r²SCAN+U predicts that ScCrO3 (Pnma) has a formation energy of -3.1 eV/atom.
r²SCAN+D4 predicts that Ga2ZrCl6 (Fm-3m, cubic) has a density of 3.12 g/cm³ and an energy above competing phases of 71 meV/atom.
HSE06 hybrid DFT predicts that PbTiTeO6 (P312, trigonal) has a calculated least direct gap of 2.78 eV.
r²SCAN, for the best-conducting or the mean polarisation gives Rh2AlSi (Fm-3m, cubic) (remark: above a zero of ε1 at 1.92 eV that is too damped to count) an energy of the lowest plasmon for the best-conducting or the mean polarisation of 21.72 eV.
When TaPd3 (I4/mmm) is measured, the volume is 15.01 Å³/atom (diffraction). r2SCAN meta-GGA gives D022 TaPd3 a volume of 15 Å³/atom.
r2SCAN meta-GGA gives IrAl3 (P63/mmc) a net magnetic moment of 0.0 μB/atom.
r²SCAN+D4 predicts that LiCuZrI6 (P3, trigonal) has a volume of 35 Å³/atom.
TASK predicts that BeInGaSe4 (I-4) has a calculated excess of the least direct gap over the band gap in TASK of 0.00 eV.